Computed values

delta-GaSe (P6₃mc) was studied in HSE06+D3, where its calculated band gap equals 1.63 eV. In the lab, GaSe (P63mc) shows a band gap of 3.5 eV (film, 1 layer, 77 K, scanning tunnelling spectroscopy).
face-centered cubic Au was studied in r2SCAN, where its energy of formation equals 0.00 eV per atom.